Bi3In4Sb (space group P-43m) by GGA-PBEsol -> mean atomic volume 37.1 Å³ per atom
PdPt4Co (space group P4/mmm) by r²SCAN -> mean atomic volume 14.6 Å³ per atom
V (space group Im-3m) by PET-OMat-S (machine-learned potential) -> mean atomic volume 13.4 Å³ per atom [lab value: volume = 13.83 Å³/atom (diffraction)]
IrSb2 (space group P2_1/c) by GGA-PBEsol -> mean atomic volume 22.0 Å³ per atom
MnRuCoGa (space group F-43m) by PET-OMat-S (machine-learned potential) -> mean atomic volume 12.6 Å³ per atom
ZnHf4 (space group Fmmm) by PET-MAD-S 1.6 (machine-learned potential) -> mean atomic volume 20.7 Å³ per atom
Al2RuTi (space group F-43m) by vdW-DF2 -> mean atomic volume 15.2 Å³ per atom
Bi2Sb4S4Te5 (space group Cm) by r2SCAN+D3(BJ) -> mean atomic volume 29.9 Å³ per atom